Crystal	Symmetry	Case	Functional	Remark	Highest zone-center phonon frequency [cm⁻¹]	expt.
zinc-blende GaN	F$\bar{4}$3m	+2.4% biaxial strain parallel to (110)	PET-OMat-S (machine-learned potential)	without LO-TO splitting	497	unstrained GaN (F-43m): highest zone-centre phonon 552 cm⁻¹
TiRuIrAl	P4mm	-	DFT-PBE	without LO-TO splitting	396	-